First-principles data

In the lab, O10Sr4Ti3 (I4/mmm) shows a band gap of 3.39 eV (film, 49.3 nm, in the basal plane, ellipsometry and reflectivity). Calculations on O10Sr4Ti3 [Cmce, orthorhombic] with HSE06 on r2SCAN+rVV10 geometries (remark: its symmetry isn't settled) yield a theoretical bandgap energy of 3.40 eV.
With HSE06 on r2SCAN+rVV10 geometries, we obtain for tetragonal (P42/nmc) Hf0.5Zr0.5O2 co-doped with Gd on 12.5% and Ce on 6.25% of the cation sites, with compensating vacancies on 3.12% of the O sites (relaxed lattice parameters and positions (zero stress), one Hf13Zr13Gd4Ce2O62 SQS, no configurational averaging) (remark: not checked against measurements; the tetragonal cell is distorted, and is tetragonal only on average; nearer to cubic than to tetragonal; 4f levels left out) a theoretical bandgap energy (counting any defect levels) of 3.75 eV.
Calculations on a bilayer of α-In2Se3-type Ga2S3 (fourfold side down) on α-In2Se3-type Ga2S3 (fourfold side up) in AcBbA CbBaC stacking (sites lettered from the bottom, anions in capitals) with optB86b-vdW (remark: not checked against measurements) yield a theoretical bandgap energy of 1.54 eV.
With HSE06 on r2SCAN+rVV10 geometries, we obtain for wurtzite ZnO, 180° domain wall, (11-20) wall plane (armchair-type inversion domain boundary, (0001) biaxial strain -3%) (remark: not checked against measurements; small changes of the gap are unreliable) a theoretical bandgap energy (of a single domain, on the supercell's k-mesh) of 2.50 eV, a theoretical bandgap energy (with the walls, on the supercell's k-mesh) of 2.52 eV, a VBM position relative to the single-domain VBM of 0.04 eV and a conduction band edge relative to a single domain's of 0.06 eV.